DFT results

As measured, TiO2 (I41/amd) has a band gap of 3.2 eV (anatase). When anatase titania [I4₁/amd, no. 141] is calculated with GW (G0W0@PBE), the theoretical band gap is 3.58 eV.
When trigonal CoAgGa [P3m1, no. 156] (spin-paired calculation) is calculated with GGA-PBEsol, the theoretical band gap is 0.00 eV.
When tetragonal Ni₈CO [P4/mmm, no. 123] (spin-paired calculation) is calculated with HSE03, the theoretical band gap is 0.00 eV.
We ran rSCAN on cubic Na₃SbTe₄ [Pm3̄m, no. 221] (keeping the Ag₃SbTe₄ lattice) and found that its theoretical band gap is 0.00 eV.
When SiGe3C4 [P-43m] is calculated with LDA, the theoretical band gap is 1.71 eV.
We ran GGA-PBE on tetragonal iron trigallide (FeGa₃) [P4₂/mnm, no. 136] ((001) in-plane biaxial strain of +2%) and found that its theoretical band gap is 0.39 eV.
When Li2ThN2 [P-3] (at 9 GPa) is calculated with GGA-PBEsol, the theoretical band gap is 2.05 eV.
Experiment gives CdZn3O4 (alloy, P63mc) a band gap of 2.46 eV (film, near-band-edge luminescence). When monoclinic CdZn₃O₄ [Pm, no. 6] is calculated with HSE06@PBE, the theoretical band gap is 1.95 eV.